VPtGe in No. 11 / rVV10 (remark: doubtful: it includes the strain energy of another functional's geometry) / formation energy -0.29 eV/atom
ordered HfTaSe0.75S0.25 in No. 107 / r²SCAN+D3(BJ) / formation energy -0.93 eV/atom
Rh2NiCu4 in No. 139 / r²SCAN+rVV10 / formation energy 0.30 eV/atom
Zn3GeAl in No. 186 / SG4 / formation energy 0.07 eV/atom
ruthenium diselenide (RuSe2) in No. 136 / RPA@r²SCAN / formation energy -0.16 eV/atom; vs experimental value: RuSe2 (Pa-3): formation enthalpy = -160 kJ/mol (at 298 K, from decomposition pressures)
ordered K0.75Rb0.25Cl in No. 65 / optB88-vdW / formation energy -2.47 eV/atom
Pd2PtAl3 in No. 123 / PBEsol / formation energy -0.91 eV/atom
MoCu5 in Cmmm / r²SCAN / formation energy 0.26 eV/atom
Li2In2S3Se in C2 / r²SCAN+D3(BJ)-ATM (remark: doubtful: it includes the strain energy of another functional's geometry) / formation energy -1.16 eV/atom
TiAu3 in No. 123 / vdW-DF3-opt2 / formation energy -0.29 eV/atom
ordered Mg0.2Cd0.8Se0.6Te0.4 in No. 160 / PET-MAD-S 1.6 (machine-learned potential) / formation energy -0.80 eV/atom
RbScGeCl6 in No. 149 / PET-OMat-S (machine-learned potential) / formation energy -1.87 eV/atom
TaSnPtS6 in No. 8 / BEEF-vdW / formation energy -0.57 eV/atom
BaNiLiGa in No. 160 / rSCAN (remark: doubtful: it includes the strain energy of another functional's geometry) / formation energy -0.21 eV/atom
TiMo3Si2C6 in P3m1 / r²SCAN-L / formation energy 0.13 eV/atom
HgPbSSe in P63mc / PBEsol / formation energy -0.22 eV/atom